- cubic LaAlO3: AM05 calculated energy band gap 3.47 eV; vs measured: LaAlO3 (R-3c): band gap 5.6 eV (single crystal, optical measurement)
- ordered AlSe0.5S0.5, 2D form, 180°-twisted bilayer, Se-on-S stacking: r2SCAN+D3(BJ) calculated energy band gap 2.13 eV
- cubic Laves phase Zn2Mg: DFT (PBE) calculated energy band gap 0.00 eV; vs measured: Zn2Mg (P63/mmc): band gap 0 eV (metallic, no gap)
- chalcopyrite AlAgS2 in I-42d: hybrid DFT (HSE06) calculated energy band gap 3.13 eV; vs measured: band gap 3.13 eV (single crystal, room-temperature gap)
- ordered Ga0.5Al0.5As in P3m1: DFT (LDA) calculated energy band gap 0.60 eV
- GeSe2, sheet, two layers, turned 180°, Se over a deeper Se: PBE+D3(BJ) calculated energy band gap 0.00 eV
- Mo2Re2S2Se5Te in P3m1, (2,2) superlattice: MS2 calculated energy band gap 0.00 eV
- Sn4SSeTe2 in Pm: HSE06@PBE calculated energy band gap 0.72 eV
- TiTa2CN2 in Pm: optB88-vdW calculated energy band gap 0.00 eV
- InSe, 2D form, bilayer, 180° twist, Se above a hollow site: PBE+D3 calculated energy band gap 0.99 eV
- body-centered tetragonal Sn in I4/mmm: DFT (PBE) calculated energy band gap 0.00 eV; vs measured: Sn (α): band gap 0.0 eV (300 K, direct)
- MgI2, 2D form, double layer, interlayer rotation 180°, I–I eclipsed across the interface: PBE+D3(BJ) calculated energy band gap 3.51 eV